When Li2ZrMoO6 in R3, rhombohedral is calculated with HSE06 hybrid DFT, the calculated energy gap is 4.55 eV.
When antifluorite dipotassium telluride is calculated with GW (G0W0 from LDA), the calculated energy gap is 3.55 eV.
When MgPb3O4 in I4mm, tetragonal (+1.5% biaxial strain parallel to (001)) is calculated with rev-vdW-DF2, the calculated energy gap is 2.09 eV.
Experiment gives unstrained ZnS0.5Te0.5 (alloy) a band gap of 2.36 eV. When Zn2STe in P-4m2 (-2.25% biaxial strain in the (110) plane) is calculated with PBE0@PBE, the calculated energy gap is 2.46 eV.
We ran HSE06 hybrid DFT on MgZnGe2O6 in R3, rhombohedral and found that its calculated energy gap is 5.16 eV.
We ran DFT (PBE) on Y2Sc2InN5 in I4mm (+1% biaxial strain in the (001) plane) and found that its calculated energy gap is 0.33 eV.
When FeSe (ferrous selenide) in P4/nmm, tetragonal (+3% [110] uniaxial strain) is calculated with r2SCAN meta-GGA (remark: doubtful), the calculated energy gap is 0.00 eV.
We ran DFT-LDA on B2 rhodium aluminide in Pm-3m, cubic (7.5 GPa) and found that its calculated energy gap is 0.00 eV.
We ran HSE06@PBE on InGaSSe in P-6m2, hexagonal (-1.5% biaxial strain parallel to (0001)) and found that its calculated energy gap is 1.61 eV.
When ZrPtS4 in P2/m, monoclinic (+0.75% biaxial strain parallel to (100)) is calculated with HSE06@PBE, the calculated energy gap is 1.34 eV.
When SiC (4H, P63mc) is measured, the band gap is 3.2 eV (298 K). When SiC (carborundum) in P6_3mc, hexagonal is calculated with HSE06@PBE, the calculated energy gap is 2.91 eV.
We ran GW (G0W0 from PBE) on Ge3Si5 in P3m1, trigonal and found that its calculated energy gap is 0.67 eV.
We ran DFT-LDA on PdNiSi2 in P2_1, monoclinic (-2.25% [001] uniaxial strain) and found that its calculated energy gap is 0.00 eV.
When Pb6S3SeTe2 in C2/m, monoclinic (+1% biaxial strain parallel to (100)) is calculated with HSE03, the calculated energy gap is 0.85 eV.
We ran DFT-LDA on YSc4N5 in I4/m (+2% biaxial strain in the (110) plane, other dimensions held) and found that its calculated energy gap is 0.00 eV.
In the lab, unstrained Sc2O3 (bixbyite, Ia-3) shows a band gap of 6.3 eV. We ran r2SCAN meta-GGA on cubic Sc2O3 in Ia-3 (+3.38% shear strain between [001] and [110]) and found that its calculated energy gap is 4.38 eV.
When CsLiSnN2 in P-4m2 (+1% biaxial strain in the (001) plane, other dimensions held) is calculated with GW (G0W0 from PBE), the calculated energy gap is 1.01 eV.
Experiment gives SnSSe (alloy, P-3m1) a band gap of 1.59 eV (nanostructure, diffuse reflectance). We ran DFT-LDA on SnSSe in P3m1, trigonal (P3m1 ordering, 20% unlike pairs) and found that its calculated energy gap is 0.56 eV.
We ran PBE0 on Sc2InAlN4 in I-4m2, tetragonal and found that its calculated energy gap is 3.28 eV.
Measurements on unstrained BaTiO3 (tetragonal, P4mm) find a band gap of 3.3 eV. When tetragonal perovskite barium titanium oxide (-1.5% biaxial strain parallel to (001)) is calculated with GW (G0W0 from PBEsol), the calculated energy gap is 3.54 eV.
When KAu3S2 in C2/m, monoclinic (keeping the RbAu3S2 lattice) is calculated with HSE06@PBE, the calculated energy gap is 2.10 eV.
We ran MS2 on In2AlBN4 in Cm, monoclinic and found that its calculated energy gap is 0.66 eV.
We ran DFT (PBEsol) on LaLuSc2O6 in R32, rhombohedral and found that its calculated energy gap is 3.76 eV.
We ran revTPSS on ZnSn3O4 in P4mm, tetragonal (6 GPa) and found that its calculated energy gap is 0.00 eV.